First-principles data

GGA-PBE gives cubic NaK2AsCl6 in Fm-3m, no. 225 (at 1 GPa) a volume of 27.1 Å³/atom.
GW (G0W0@PBE) predicts that tetragonal ordered Mg0.75Zn0.25O in P4/mmm, no. 123 (-2.4% uniaxial strain along [001]) has a computed band gap of 4.58 eV.
DFT-LDA gives cubic K3Sb a computed band gap of 0.95 eV. As measured, it has a band gap of 1.4 eV (cubic, p-type).
rSCAN predicts that triclinic Fe2SrP4O14 in P-1, no. 2 (remark: not the ground state) has a largest spin moment on one atom of 4.215 μB.
r2SCAN meta-GGA gives TiTaO4 in P-4m2 (at 8 GPa) a net moment of 0.16 μB/atom.
r2SCAN meta-GGA gives monoclinic VMoTa2C4 in C2/m, no. 12 (+2% biaxial strain in the (001) plane) a density of states within about 0.2 eV of the Fermi level of 0.398 states/eV per atom, an energy relative to the unstrained cell of 16.72 meV/atom and a mean in-plane stress, positive in tension of 12.44 GPa.
GGA-PBE predicts that tetragonal Hf4Sr2PbBaO12 in I4/mmm, no. 139 (at 15 GPa) has a volume of 13.4 Å³/atom.
GGA-PBEsol gives trigonal W2NbC2N in P3m1, no. 156 a density of states within about 0.2 eV of the Fermi level of 0.211 states/eV per atom.
GGA-PBEsol predicts that rock salt HfN in Fm-3m, no. 225 (+2.4% biaxial strain in the (001) plane, other dimensions held) (remark: without LO-TO splitting) has a top optical phonon of 507 cm-1.
GGA-PBE predicts that rhombohedral ordered In1.5Al0.5O3 in R3, no. 146 (remark: doubtful: it includes the strain energy of another functional's geometry) has an energy of formation of -1.93 eV/atom.
GGA-PBE gives chalcostibite CuSbS2 (-0.8% biaxial strain in the (001) plane) a longest distance from S to its first shell of neighbours of 2.608 Å and a strain normal to the (001) plane of 0.711 %.
PET-OMat-S (machine-learned potential) gives wurtzite ZnTe in P63mc (+2.4% biaxial strain in the (0001) plane, other dimensions held) an energy relative to the unstrained cell of 10.52 meV/atom and a mean in-plane stress, positive in tension of 2.281 GPa.
SevenNet-l3i5 (machine-learned potential) predicts that rhombohedral NbSc2CaO6 in R32, no. 155 has a volume of 12.7 Å³/atom.
GGA-PBE gives alpha-Sc (at 6 GPa) a volume of 22.4 Å³/atom. As measured, Sc (P63/mmc) at ambient pressure has a volume of 24.81 Å³/atom (diffraction).
GGA-PBEsol predicts that trigonal NiCoLi2O4 in P-3m1, no. 164 has a net moment of 0.13 μB/atom.
GGA-PBEsol gives monoclinic Zn4Hg3MgS8 in Pm, no. 6 (+0.75% uniaxial strain along [100]) a volume of 21.9 Å³/atom.